Computed values

Compound, Symmetry, Method, Volume [Å³ per atom], experiment
monoclinic PbLi4O4, #5, r2SCAN, 11.1, PbLi4O4 (Cmcm): volume = 10.99 Å³/atom (diffraction)